We ran rev-vdW-DF2 on ordered InSe0.75S0.25 (P3m1) and found that its V/N is 29.2 A^3/atom.
We ran DFT (PBE) on NaBiRu2O6 (Cmm2) and found that its V/N is 12.5 A^3/atom.
When zinc-blende boron monophosphide (+1.5% biaxial strain in the (001) plane) is calculated with DFT (PBE), the V/N is 12.0 A^3/atom. When unstrained BP (F-43m) is measured, the volume is 11.77 Å³/atom (diffraction).
We ran optB88-vdW on hcp elemental silver (P63/mmc) (+2.4% biaxial strain in the (10-10) plane) and found that its V/N is 17.9 A^3/atom. As measured, unstrained Ag (P63/mmc) has a volume of 17.81 Å³/atom (diffraction).